We ran rVV10 on CSe2 (P42/mnm) (at 4 GPa) and found that its atomic volume is 23.2 Å^3/atom.
We ran GGA-PBEsol on SnSeO5 (C2/c) and found that its atomic volume is 14.4 Å^3/atom.
When cubic PtCuGaAl (F4̄3m) is calculated with HSE, the atomic volume is 14.0 Å^3/atom.
We ran GGA-PBEsol on Y3Ag2Al7 (R-3m) and found that its atomic volume is 19.0 Å^3/atom.
When WTi2IrO8 (Cmm2) (+0.75% uniaxial strain along [001]) is calculated with r²SCAN, the atomic volume is 10.9 Å^3/atom.
When NiPtCuAl3 (Pmm2) is calculated with PET-OMat-S (machine-learned potential), the atomic volume is 16.3 Å^3/atom.
We ran GGA-PBEsol on orthorhombic AgCu₂MnSe₄ (Ama2) and found that its atomic volume is 21.1 Å^3/atom.
Experiment gives UNI (P4/nmm) a volume of 24.43 Å³/atom (diffraction). When UNI (P4/nmm) is calculated with rev-vdW-DF2, the atomic volume is 23.4 Å^3/atom.
We ran LDA on InAl4N5 (Imm2) and found that its atomic volume is 11.1 Å^3/atom.
We ran HSE on tetragonal RhCo₃Ni₂Al₆ (I4/mmm) (remark: doubtful) and found that its atomic volume is 12.2 Å^3/atom.
We ran LDA on cubic LiCu₂F₄ (Fd3̄m) and found that its atomic volume is 10.8 Å^3/atom.
When rhombohedral K₄BeAsP (R3m) is calculated with HSE, the atomic volume is 33.5 Å^3/atom.
When hexagonal Ti₅AlC₂ (P6̄m2) is calculated with PET-OMAD-S (machine-learned potential), the atomic volume is 13.7 Å^3/atom.
When monoclinic Cs₂KHTe₂O₈ (C2/m) is calculated with GGA-PBEsol, the atomic volume is 19.9 Å^3/atom.
When monoclinic Ir₄Mn (C2/m) (at a pressure of 8 GPa) is calculated with r²SCAN, the atomic volume is 13.8 Å^3/atom.
When triclinic CoGa₂SSe₃ (P1) is calculated with HSE (remark: not the ground state), the atomic volume is 23.5 Å^3/atom.
We ran PET-OMAD-S (machine-learned potential) on tetragonal Ti₂VPtN (P4/mmm) (biaxial ε∥ = -1.5%, (110) plane) and found that its atomic volume is 12.5 Å^3/atom.
We ran PET-OMAD-S (machine-learned potential) on cubic Zr₃TiO₈ (P4̄3m) (at a pressure of 7.5 GPa) and found that its atomic volume is 10.4 Å^3/atom.
When rhombohedral BiInCl₆ (R3̄) is calculated with HSE, the atomic volume is 27.7 Å^3/atom.
We ran r2SCAN+SOC on Au3Pd (I4/mmm) and found that its atomic volume is 16.7 Å^3/atom.
When SnCd2HgS4 (I-42m) is calculated with GGA-PBEsol, the atomic volume is 26.9 Å^3/atom.
We ran r2SCAN+D3(BJ) on monoclinic GaSb₃S₃Te₃ (Pm) and found that its atomic volume is 27.5 Å^3/atom.
Experiment gives Ta (P-421m) a volume of 18.34 Å³/atom (diffraction). When fcc tantalum is calculated with r²SCAN, the atomic volume is 18.6 Å^3/atom.
When cubic RbFeCl₃ (Pm3̄m) ([001] axis strained uniaxially by -1.5%) is calculated with r²SCAN (remark: doubtful: the cells may be in different spin or electronic states, so their differences needn't come from the stated change), the atomic volume is 23.7 Å^3/atom.
When infinite-layer LaNiO₂ (at a pressure of 15 GPa) is calculated with r²SCAN, the atomic volume is 12.1 Å^3/atom.
We ran PET-OMAD-S (machine-learned potential) on MgCd2S3 (P3m1) and found that its atomic volume is 24.0 Å^3/atom.
When tetragonal Sn₂SSe (P4̄m2) is calculated with SevenNet-0 (machine-learned potential) (remark: doubtful: it relaxed to a cell whose proportions differ from the given one's by over 8%), the atomic volume is 32.7 Å^3/atom.
When rhombohedral PdPt₃GeSi₃ (R3m) is calculated with GGA-PBEsol, the atomic volume is 14.9 Å^3/atom.
When unstrained C10HgMn2O10 (P-1) is measured, the volume is 16.19 Å³/atom (diffraction). We ran rVV10 on triclinic C₁₀HgMn₂O₁₀ (P1̄) (biaxial ε∥ = +3%, (010) plane) and found that its atomic volume is 15.8 Å^3/atom.
We ran r²SCAN on tetragonal Nb₄VRh₅ (P4/mmm) (biaxial ε∥ = -0.75%, (001) plane) and found that its atomic volume is 15.1 Å^3/atom.
When triclinic ZnAs₂F₁₂ (P1̄) is calculated with rev-vdW-DF2, the atomic volume is 12.6 Å^3/atom.
We ran LDA on tetragonal TiPtAl₂ (P4/mmm) and found that its atomic volume is 14.7 Å^3/atom.